MoTiSi4C6 in Pmm2, #25 / PBEsol / bulk elastic modulus 214 GPa
K2TiH5 (potassium titanium hydride) in P4/mmm, #123, in the K2CrH5 lattice / r2SCAN / DOS near E_F (about ±0.4 eV) 0.391 states/eV per atom
intermetallic HfZn3Ga3 in R-3m, #166 / HSE06 (remark: doubtful: it includes the strain energy of another functional's geometry) / formation enthalpy -0.21 eV/atom
CuCrSe2 in R3m, at 5 GPa / r2SCAN+rVV10 / average volume per atom 17.9 A^3/atom [expt.: CuCrSe2 (R3m) at ambient pressure: volume 18.89 Å³/atom (diffraction)]
InAl2N3 in P-3m1, +0.8% uniaxial strain along [11-20] / PET-OMat-S (machine-learned potential) / elastic strain energy 0.675 meV atom⁻¹ / stress along the uniaxial loading direction (positive for tension) 2.712 GPa
enargite-type copper thiophosphate, (001) biaxial strain, ε = -0.8% / PBEsol / theoretical minimum direct band gap 1.129 eV
Cu3In2AlO6 (copper indium aluminum oxide) in C2/m, #12 / HSE06 / theoretical bandgap energy 2.12 eV
TiRh5 in Cmmm, at 15 GPa / PBEsol (remark: without LO-TO splitting) / highest-frequency Γ mode without LO–TO splitting 290 cm⁻¹
intermetallic Y2ScZn in P4mm, #99 / HSE06 / DOS near E_F (about ±0.2 eV) 0.787 states/eV per atom / Fermi-surface average of v_F 2.522 10⁵ m/s
Sc3Pt2In in P4/mmm / r2SCAN+SOC / formation enthalpy -1.05 eV/atom
KNa2P (potassium sodium phosphide) in R3m, #160 / WC (remark: doubtful: the gap is so narrow that the bands may be crossed or inverted) / theoretical bandgap energy 0.07 eV
Sr2CaMg3 in P4/mmm / BLYP / DOS near E_F (about ±0.2 eV) 0.837 states/eV per atom
Rb2LaBiS4 (rubidium lanthanum bismuth sulfide) in P2/m, #10 / PBEsol / frequency of the lowest Γ-point optical mode (negative values denote imaginary frequencies) 39.80 cm⁻¹ / average ε_∞ 5.998 / orientationally averaged refractive index in the long-wavelength limit 2.449
SnGe7 (tin germanide) in Pmm2, #25 / PBEsol / average volume per atom 24.2 A^3/atom
GaGeTe in C2/m, +1.5% uniaxial strain along [100] / r2SCAN+rVV10 / d_max from Ge to its first coordination shell 2.490 Å / average Poisson strain -0.317 %
calcite calcium carbonate, (10-10) biaxial strain, ε = +1.5% / HSE06 / theoretical minimum direct band gap 7.218 eV
HgMg3O4 (mercury magnesium oxide) in P-4m2, #115 / PBEsol / frequency of the lowest Γ-point optical mode (negative values denote imaginary frequencies) -26.56 cm⁻¹
Al4SiGe3P4 in Cm, #8 / HSE06 / theoretical minimum direct band gap 1.376 eV
intermetallic SrRhAl6 in P4/mmm, #123 / PBEsol / C33 135.3 GPa / C44 44.53 GPa / Hill-averaged Poisson ratio 0.269 / polycrystalline longitudinal sound velocity 6.056 km s⁻¹ / shear sound speed (polycrystalline) 3.405 km s⁻¹ / θ_D from elastic constants 419.5 K
Zr2MgIn in I4/mmm / PBEsol / C13 71.37 GPa / C33 122.6 GPa / C44 79.76 GPa / unscreened plasma energy averaged over polarisation directions 4.269 eV / intraband plasma energy for polarisation parallel to the basal plane 4.806 eV / c-axis Drude plasma frequency 2.910 eV
NaMoCl6 (sodium molybdenum chloride) in R-3, #148, uniaxial [0001] strain of +2% / OFR2 / DOS near E_F (about ±0.2 eV) 0.648 states/eV per atom / spin polarization near the Fermi level 99.99 % / maximum site-projected spin moment 0.893 Bohr magnetons / elastic strain energy 0.165 meV atom⁻¹ / stress along the uniaxial loading direction (positive for tension) 0.506 GPa
MoInOCl4 in C2 / LDA (remark: doubtful) / net magnetic moment μ 0.00 μB per atom
TiSr2GeO6 in Fm-3m, #225 / PBEsol (remark: doubtful) / average electron effective mass 1.46 m_0
SrRu2Ga3 in P6/mmm / OFR2 / average volume per atom 18.0 A^3/atom